Computed values

We ran vdW-DF3-opt2 on HfP2S6 in Fdd2, no. 43 and found that its magnetization M is 0.00 Bohr magnetons per atom.

We ran PBE on LuAsTe in Cmcm, no. 63 and found that its formation energy is -1.00 eV/atom.

We ran PBE on the HO-Si-Si(O)-NH2 dimer configuration at ε = +1% and found that its energy cost of strain and steric crowding is 0.75 eV per dimer.

When NbBO4 in I41/amd is calculated with r²SCAN+rVV10, the atomic volume is 8.8 Å^3/atom. Experimentally, it has a volume of 8.81 Å³/atom (diffraction).

We ran our DFT code (PBEsol) on Si: the Si(001) surface with 1 Cl and 2 F added, and 1 Si removed, structure 65bee3 and found that its energy relative to the initial configuration is -0.61 eV.

We ran r2SCAN on Nd2NiCuC4 in Pmm2, no. 25 (remark: 4f moments left out) and found that its magnetization M is 0.00 Bohr magnetons per atom.

When the Ta2B(001) surface in Cmcm, no. 63 is calculated with r2SCAN, the vacuum work function is 3.70 eV.

We ran VASP (PBEsol) on Al-doped Si (3×10¹³ cm⁻³) under +0.38% strain and found that its binding energy (BE) is 40.3 meV, its rms radius r_rms is 2.67 nm and its carrier freezeout temperature (Tfo) is 52.1 K.

We ran optB86b-vdW on BiSn7F32 in P4/mmm, no. 123 and found that its atomic volume is 13.7 Å^3/atom.

When ATO-type SiO2 at 230 K and 3.5 bar (Kr alone) is calculated with VASP (rev-vdW-DF2), the activation barrier for intracrystalline diffusion is 0.266 RT and the log₁₀[KH/(mmol g⁻¹ bar⁻¹)] is 2.03.

When the orthorhombic GeS(011) surface in Pnma, no. 62 is calculated with HSE06, with the vacuum from r²SCAN+rVV10, the ionization energy (HSE06) is 5.61 eV and the electron affinity χ calculated with HSE06 is 4.00 eV. In experiments on GeS (Pnma), the electron affinity is 4.11 eV (photoemission ionisation energy minus band gap). In experiments on GeS (orthorhombic (GeS-type, Pnma)), the ionisation energy is 5.7 eV (photoemission).

When norbergite-type Al3BO6 is calculated with r2SCAN, the computed energy gap is 6.49 eV.

We ran r²SCAN+D4 on CuAlTe2 in P-42m and found that its volumetric mass density is 5.54 g/cm^3. When CuAlTe2 (chalcopyrite, I-42d) is measured, the density is 5.5 g/cm³.

We ran r2SCAN on the KNi12B6(13-41) surface in R-3m, no. 166 (non-spin-polarized) and found that its surface energy is 2.05 J/m2.

When CaLu2CF4 in R-3m is calculated with r²SCAN, for its lowest face, the specific surface energy is 0.35 J/m2.

We ran r2SCAN on AcGaSi in Cmcm, no. 63 and found that its computed energy gap is 0.00 eV.